β-gallium monosulfide, at 2 GPa / SevenNet-0+D3(BJ) (machine-learned potential) / V/N 20.2 Å³/atom [expt.: GaS (P63/mmc) at ambient pressure: volume = 21.57 Å³/atom (diffraction)]
trigonal Ti2W7 (P-3m1), +1.2% uniaxial strain along [1-100] / MACE-MPA-0 (machine-learned potential) / V/N 16.1 Å³/atom
orthorhombic ordered CuSn0.5Ge0.5O3 (Pmm2), -1% biaxial strain in the (001) plane / r2SCAN+D3(BJ) / V/N 11.7 Å³/atom
trigonal C6Nb3Ta2Ti (P3m1) / PBEsol / V/N 13.6 Å³/atom
LuGeNO2 (Imma) / SevenNet-l3i5+D3(BJ) (machine-learned potential) / V/N 10.6 Å³/atom
triclinic As2Cd2PbSb2Sn (P1) / r2SCAN / V/N 32.4 Å³/atom
monoclinic K2SeSnTe (P21/m), +0.75% uniaxial strain along [010] / HSE06 / V/N 40.1 Å³/atom
tetragonal Co2Cu2MoTi3 (P4mm) / SevenNet-l3i5 (machine-learned potential) / V/N 13.7 Å³/atom
monoclinic MgPbSe4Sn2 (P2/m) / PBEsol / V/N 25.6 Å³/atom
hexagonal AgBaSb (P-6m2) / PBEsol+D3(BJ) / V/N 28.9 Å³/atom [expt.: AgBaSb (P63/mmc): volume = 30.99 Å³/atom (diffraction)]
monoclinic C2CuN2Se2 (C2/m), at 2 GPa / LDA / V/N 15.5 Å³/atom
orthorhombic Al2Cu4NiTi (Pmmm), -2% biaxial strain in the (010) plane / SevenNet-0 (machine-learned potential) (remark: doubtful: it relaxed to a cell whose proportions differ from the given one's by over 8%) / V/N 12.6 Å³/atom
HfV2N3 (P21/m) / r2SCAN / V/N 9.8 Å³/atom
titanite-type CaGe2O5 (C2/c) / HSE06 / V/N 11.4 Å³/atom [expt.: CaGe2O5 (P1): volume = 11.28 Å³/atom (diffraction)]
triclinic C18H8B2N4O4 (P-1), at 3 GPa / HSE06+D3(BJ) / V/N 9.6 Å³/atom [expt.: C18H8B2N4O4 (P-1) at ambient pressure: volume = 11.64 Å³/atom (173 K, diffraction)]
tetragonal Co2Ge2Hf (I4/mmm) / r2SCAN / V/N 14.1 Å³/atom